Simulation summary

When RuSbTe [P2_1/c, monoclinic] (on the lattice of RuAsTe) is calculated with vdW-DF3-opt2, the calculated smallest direct gap is 1.093 eV. In the lab, unstrained RuSbTe (P21/c) shows a band gap of 0.5 eV (thermal gap, from data above 500 K, resistivity vs temperature).

When spinel cadmium aluminum oxide [Fd-3m, cubic] is calculated with PBEsol, the calculated smallest direct gap is 2.753 eV.

When zinc-blende BeSe [F-43m] is calculated with r2SCAN, the calculated smallest direct gap is 5.036 eV. When it is measured, the smallest direct gap is 5.5 eV (zincblende, direct gap at zone centre).

We ran HSE06 on CsI [P63/mmc] and found that its calculated smallest direct gap is 4.814 eV. When CsI (Pm-3m) is measured, the band gap is 6.4 eV.

When disodium acetylide [Immm, orthorhombic] is calculated with DD-r2SCANH, the calculated smallest direct gap is 6.677 eV.

When TiSiC2 [P3m1] is calculated with HSE06, the calculated smallest direct gap is 1.728 eV.

When PtSiS [Pca2_1, orthorhombic] is calculated with DD-r2SCANH, the calculated smallest direct gap is 2.278 eV.

When Ca2Zn3Se4Te [Imm2, orthorhombic] is calculated with HSEsol+SOC, the calculated smallest direct gap is 1.766 eV.

We ran HSE06 on NaTlCdS2 [C2/m, monoclinic] and found that its calculated smallest direct gap is 1.952 eV.

We ran PBEsol on Co2SbAsS2 [P2_1, monoclinic] (+1% uniaxial strain along [001]) and found that its calculated smallest direct gap is 0.613 eV.

When zinc metagermanate [Amm2, orthorhombic] (+3% uniaxial strain along [010]) is calculated with HSEsol, the calculated smallest direct gap is 3.187 eV.

When indium gallium zinc oxide [R3m, rhombohedral] (-1% uniaxial strain along [0001]) is calculated with HSE06, the calculated smallest direct gap is 3.054 eV. In experiments on unstrained InGaZnO4 (R-3m), the band gap is 3.5 eV (single crystal).

When Al3P2As [I-4m2, tetragonal] is calculated with SCAN, the calculated smallest direct gap is 2.198 eV.

We ran N12 on gamma-tellurium(IV) oxide and found that its calculated smallest direct gap is 3.323 eV. Experimentally, TeO2 (alpha-TeO2 (paratellurite), P41212) has a smallest direct gap of 3.79 eV (powder, diffuse reflectance spectroscopy).

When InScGaY2N5 [Cm] is calculated with evGW@r2SCAN, the calculated smallest direct gap is 3.009 eV.

We ran HSEsol on GaAl4PSb4 [R3m] (+3% biaxial strain in the (0001) plane) and found that its calculated smallest direct gap is 0.608 eV.